Simulation summary

FeNiSi2O6 in R-3, +2% biaxial strain parallel to (0001), zero out-of-plane strain by PBE => computed energy gap 0.0 eV
indium monosulfide (InS), freestanding sheet, with the lattice vectors of InSe by HSE06@PBE => computed energy gap 2.5 eV
Li2NbBiO6 in R3, ε_[0001] = +1%, uniaxial by LDA => computed energy gap 1.6 eV
ordered Sn0.75Ge0.25S2, freestanding sheet, uniaxial Δa/a_0 = +3% at fixed transverse dimensions, with a the shortest lattice vector by PBE => computed energy gap 1.1 eV
ordered NaBr0.75Cl0.25 in Pm-3m, +2% biaxial strain parallel to (001), zero out-of-plane strain by LDA => computed energy gap 4.1 eV
Ba2BiTaO6 in C2/m by PBEsol => computed energy gap 2.5 eV [observed: Ba2BiTaO6 (R-3): band gap 3.2 eV (film, 40 nm, optical absorption)]
BaZrO2Cl2 in P4mm, at 16 gigapascals by HSE06@PBE => computed energy gap 4.2 eV
AuCu5Sn6 in P-3m1, +0.75% uniaxial strain along [0001] by r2SCAN => computed energy gap 0.0 eV